First-principles data

formula & space group & system & functional & longitudinal speed of sound in a polycrystal [km/s] & transverse speed of sound in a polycrystal [km/s] & elastic Debye temperature [K] & experiment \\
\hline
B20 FeSi & - & - & CHGNet 0.3.0 (machine-learned potential) & 4.655 & 2.169 & 327.5 & Debye temperature 680 K (single crystal, from elastic constants, from measured low-temperature elastic constants) \\
InSb & #216 & in the GaSb lattice & PET-OMat-S (machine-learned potential) & 3.776 & 1.050 & 114.7 & unstrained InSb (zincblende, F-43m): Debye temperature 208 K (from elastic constants, referred to 0 K) \\